Simulation summary

| formula | symmetry | functional | volume per atom [A^3/atom] | experiment |
|---|---|---|---|---|
| orthorhombic Sb2Se3 | Pnma | r2SCANh | 29.4 | volume = 27.09 Å³/atom (diffraction) |
| Bi2 Ca1 Mg2 | P-3m1, no. 164 | revPBE+D3 | 28.6 | volume = 29.57 Å³/atom (173 K, diffraction) |